Simulation summary

Sn3S4Se2, sheet by hybrid DFT (HSE06) => ionization potential 6.79 eV
BeSr₃N₂O(1 1 0) surface (space group P4/mmm), slab thickness = 13.2 Å by DFT (PBEsol) => ionization potential 2.86 eV
BiSbS₂I₂ (space group Pmn2₁), 2D sheet, 1-layer by r2SCAN+D3(BJ) (remark: doubtful: the k-points may have missed a band edge, or a crossing of bands) => ionization potential 5.91 eV
FrRuF6 (space group R-3m), (11-20) surface, 12.2 Å film by r2SCAN+D3(BJ) => ionization potential 8.18 eV
Si₂CGe(1 0 0) surface (space group Fmm2), slab thickness = 3.5 Å by DFT (LDA) => ionization potential 4.75 eV
NbK₂RbO₄(1 0 0) surface (space group I4̄2m), slab thickness = 14.8 Å by hybrid DFT (HSE06) => ionization potential 6.04 eV
ordered In₀.₅Ga₀.₅S(0 1 0) surface (space group P2₁/m), slab thickness = 11.0 Å by DFT (r2SCAN) => ionization potential 5.05 eV
MgTe (space group R-3m), sheet, 3 layers by r2SCAN+D4 => ionization potential 5.90 eV
BiSeBr (space group P6₃mc), 2D sheet, 2-layer stack by MS2 (remark: doubtful) => ionization potential 6.62 eV
NaCl-type SnSe(1 1 0) surface, slab thickness = 12.6 Å by DFT (LDA) => ionization potential 4.68 eV [lab value: SnSe (orthorhombic (GeS-type, Pnma)): ionisation energy = 4.92 eV ((100) face, XPS secondary cut-off)]
Ca₄GeS₅(1 0 0) surface (space group I4), slab thickness = 4.4 Å by HLE16 => ionization potential 5.57 eV
InGa3TeSe3 (space group Cm), sheet, 1 layer by HSE06+D3 (remark: doubtful) => ionization potential 5.82 eV
PbLi₂O₃, (010) thin film, thickness of about 14 Å, with substitution of the outermost Pb by Zr by HISS+SOC => ionization potential 7.13 eV
ordered Sr₀.₈Ca₀.₂O(1 1 0) surface (space group I4/m), slab thickness = 22.6 Å by HISS => ionization potential 4.67 eV
ordered Ga₀.₅Al₀.₅Bi(112̄0) surface (space group R3m), slab thickness = 4.5 Å by DFT (r2SCAN) => ionization potential 4.69 eV
double perovskite IrZnLa₂O₆(0 1 0) surface, slab thickness = 5.7 Å by hybrid DFT (HSE06) => ionization potential 5.36 eV
CdSiSb2, (110) film, about 9 Å thick (on the ordered crystal's own axes), with As for the outermost Sb by HISS => ionization potential 5.41 eV
ordered Cd₀.₂Zn₀.₈Se₀.₂Te₀.₈(112̄0) surface (space group R3m), slab thickness = 8.6 Å by DFT (r2SCAN) => ionization potential 5.57 eV
PtSn₂S₄Se₂, neutral V_Se center (next to 1 Pt and 2 Sn) in a sheet, 27-atom supercell by SCAN+rVV10 (remark: doubtful) => ionization potential 5.92 eV
Ga₅N₂P₃(1 0 0) surface (space group Imm2), slab thickness = 3.6 Å by DFT (r2SCAN) => ionization potential 5.98 eV
ordered Cd₀.₈Hg₀.₂Se₀.₂Te₀.₈(1 0 0) surface (space group Imm2), slab thickness = 9.1 Å by hybrid DFT (HSE06) => ionization potential 5.80 eV
ordered MgS₀.₂Te₀.₈(1 0 0) surface (space group I4̄m2), slab thickness = 9.0 Å by mBEEF (remark: doubtful: the cells may differ in a second way, such as a distortion that only some of them made, so their differences needn't come from the stated change) => ionization potential 6.24 eV
TaLaO₄(0 0 1) surface (space group I4₁/a), slab thickness = 8.6 Å by N12-SX => ionization potential 7.78 eV
Ga₆P₅Sb(0 1 0) surface (space group Cm), slab thickness = 17.6 Å by DFT (PBEsol) => ionization potential 4.74 eV